Ge4SnSiN8 (space group R3m)
functional: r²SCAN
m_h* (harmonic average over directions): 0.735 m₀

orthorhombic GeSe, 2D form, thickness of 2 layers
functional: HSE06@PBE
calculated minimum vertical band gap: 1.411 eV
experimental value: GeSe (Pnma): smallest direct gap 1.52 eV (nanostructure, 4 layers, diffuse reflectance)

Tl3NSeS2 (space group Cm)
functional: GGA-PBE
theoretical density: 6.891 g/cm^3
average distance from each atom to its closest neighbor: 2.338 angstrom
unit cell dimension a: 6.929 angstrom
b: 9.698 angstrom
cell parameter along the c axis: 6.195 angstrom
conventional unit-cell parameter β: 116.9 °

RbNaH2O2 (space group Pm), P substituting for O (5-fold site), under +1% of biaxial strain in the (001) plane (on the ordered crystal's own axes), 1 in 12
functional: GGA-PBE
total spin moment per cell: 1 μ_B

L12 InAg₃, (111) surface, 4.9 Å thin film
functional: r²SCAN+D4
remark: doubtful: it includes the strain energy of another functional's geometry
E_surf: 0.90 J m⁻²

In₂MgSb (space group Cm), (010) surface, 6.2 Å thin film
functional: GGA-PBEsol
DOS within ~0.2 eV of E_F: 0.358 states/eV per atom

FeSe (space group P4/nmm), sheet, 1 layer
functional: GGA-PBE
remark: doubtful
DOS within ~0.2 eV of E_F: 0.727 states/eV per atom

α-cristobalite SiO₂, (001) surface, 7.1 Å thin film
functional: GGA-PBE
average distance from each atom to its closest neighbor: 1.589 angstrom
slab thickness between the outermost nuclei: 6.305 angstrom
shortest interatomic distance: 1.527 angstrom

ordered Ga₀.₄Al₀.₆ (space group C2/m), (010) surface, 7.4 Å thin film
functional: GGA-PBE
calculated electronic band gap: 0.00 eV

GaNbS2Se2 (space group Pm)
functional: r²SCAN+D3(BJ)
unit cell dimension a: 5.922 angstrom
b: 3.529 angstrom
cell parameter along the c axis: 6.490 angstrom
theoretical density: 4.726 g/cm^3
average distance from each atom to its closest neighbor: 2.399 angstrom
conventional unit-cell parameter β: 94.69 °

Sb₂Te₃ (space group Pnma)
functional: PBE+D3
volume: 34.3 Å^3/atom
experimental value: Sb2Te3 (R-3m): volume 31.97 Å³/atom (302 K, diffraction)

γ-Ge₃N₄
functional: GGA-PBEsol
ΔE_f: -0.14 eV per atom
experimental value: Ge3N4 (phase not stated): formation enthalpy -15.1 kcal/mol (298 K)

PbSnTe₂ (space group P4/mmm)
functional: MACE-MPA-0 (machine-learned potential)
volume: 34.1 Å^3/atom

Al₃MgB₈ (space group Pmmm), neutral V_Al (site 2 of 2), periodic cell with 48 atoms
functional: r²SCAN
DOS within ~0.4 eV of E_F: 0.101 states/eV per atom

ordered CrI₀.₅Br₂.₅, 2D form
functional: r²SCAN
total magnetic moment per atom: 0.75 μB per atom

xenotime-type LuPO₄
functional: PET-OMat-S+D3(BJ) (machine-learned potential)
volume: 11.3 Å^3/atom
experimental value: volume 11.40 Å³/atom (diffraction)